Simulation summary

With PBEsol, we obtain for RhAg₅ (space group P4/mmm) a lowest zone-centre optic mode frequency (negative when imaginary) of 58.07 cm⁻¹.
Calculations on Hf₂ZrVN₄ (space group Pmm2) with PET-MAD-S 1.6 (machine-learned potential) (remark: without LO-TO splitting) yield a top zone-centre optical mode of 669 cm⁻¹.
Experiment gives RuGa2 (Fddd) a hole mobility of 129 cm²/(V s) (polycrystal, 95% dense, 1.1e+18 carriers per cm³, 300 K, Hall mobility, Hall effect). With PBEsol on HSE06 bands with spin–orbit coupling, we obtain for RuGa₂ (space group Fddd) (at p = 6 GPa) a mean mobility of electrons over crystal directions at 300 K of 15.71 cm² V⁻¹ s⁻¹ and a hole mobility at 300 K averaged over x, y and z of 736.3 cm² V⁻¹ s⁻¹.
Calculations on Ge₂SiC (space group Pmm2) with r²SCAN yield a density of states within about 0.2 eV of the Fermi energy of 0.204 states/eV per atom, an average vF of 9.515 10⁵ m/s, an orientationally averaged unscreened plasma frequency of 5.835 eV and a ρ × λ (directional average) of 15.17 10⁻¹⁶ Ω m².
Calculations on Ag4S3O3 (space group P1) (-2% biaxial strain in the (100) plane) with PBEsol (remark: without LO-TO splitting) yield a top zone-centre optical mode of 529 cm⁻¹.
Calculations on TlInSeBr₆ (space group I4̄) with PET-MAD-S 1.6 (machine-learned potential) yield an enthalpy of formation of -0.64 eV per atom.
Calculations on GeAl₂ZrO₆ (space group P3̄m1) with MACE-MPA-0 (machine-learned potential) (remark: doubtful: it relaxed to a cell whose proportions differ from the given one's by over 8%) yield an average volume per atom of 11.1 Å3/atom.
Calculations on TeCl₃ (space group Cm) with HSE06+D3 yield a theoretical direct band gap of 3.641 eV.
Calculations on BeCd3Se4 (space group I-42m) with r²SCAN yield a ρ of 5.421 g/cm3, a mean nearest-neighbor separation of 2.407 Å, an a-axis lattice constant of 5.896 Å, a length of lattice vector c of 11.67 Å and a first-shell ⟨d⟩ at the Se site of 2.260 Å.
With HSE06, we obtain for PbHg2MgTe4 (space group I-4) (remark: without LO-TO splitting) a top zone-centre optical mode of 226 cm⁻¹.
Calculations on Ag2TeI6 (space group P-31m) with LDA (VWN) yield a theoretical band gap of 1.17 eV.
With r2SCAN+rVV10, we obtain for Ge₂TeSe₄S₂ (space group C2) (remark: without LO-TO splitting) a top zone-centre optical mode of 320 cm⁻¹.
With rev-vdW-DF2, we obtain for antiperovskite Sc3AlC (space group Pm-3m) a density of states within about 0.2 eV of the Fermi energy of 0.205 states/eV per atom.
With r²SCAN, we obtain for Ag₄SnSb (space group P4/mmm) ((110)-plane biaxial strain: +0.5%) an average volume per atom of 20.4 Å3/atom.
Calculations on SrAl₂HfO₆ (space group R3) with PBEsol yield a lowest zone-centre optic mode frequency (negative when imaginary) of 145.9 cm⁻¹, a ⟨ε∞⟩ of 4.060, a directionally averaged long-wavelength refractive index of 2.015 and a ne − no of -0.053.
Experimentally, unstrained SiO2 (P42/mnm) has an optical gap of 8.75 eV (single crystal, 290 K, optical absorption threshold). With r2SCAN+D4, we obtain for coesite (SiO2) (space group C2/c) (-1% biaxial strain in the (010) plane) a theoretical direct band gap of 6.826 eV.